Q: What does SevenNet-0 (machine-learned potential) give for Li2NbBiO6 (R-3, rhombohedral) (+1.5% equibiaxial strain in (0001))?
A: The V/N is 12.0 Å³ per atom.

In experiments on unstrained SiC (6H, P63mc), the band gap is 3.03 eV (0 K, indirect).
Q: What does GLLB-SC give for 6H-SiC (P63mc) (+4.5% biaxial strain in the (0001) plane, other dimensions held)?
A: The calculated energy band gap is 3.11 eV.

Q: What does DFT (LDA) give for LaSrAlTiO6 (F-43m)?
A: The calculated energy band gap is 2.93 eV.

In the lab, MgZnO2 (alloy, P63mc) shows a band gap of 4.5 eV (film).
Q: What does HSE06@PBE give for MgZnO2 (Cm, monoclinic) (-1.2% uniaxial strain parallel to [010])?
A: The calculated energy band gap is 3.60 eV.

Task: estimate the r²SCAN+rVV10 result for Hg2ZnS2Se (P3m1).
Answer: softest optical mode frequency at q = 0 (negative if unstable) 16.43 cm-1

Q: What does SCAN give for Ca2SeTe (R3m, rhombohedral)?
A: The V/N is 39.3 Å³ per atom.

Q: What does GFN1-xTB (tight binding) give for W2Mo2S7Se (Pm, monoclinic) (-1% equibiaxial strain in (001)) (remark: doubtful: it relaxed to a cell whose proportions differ from the given one's by over 8%)?
A: The V/N is 17.1 Å³ per atom.

Q: What does DFT-PBEsol give for PbSi2N4 (Imma)?
A: The compression modulus is 221 GPa.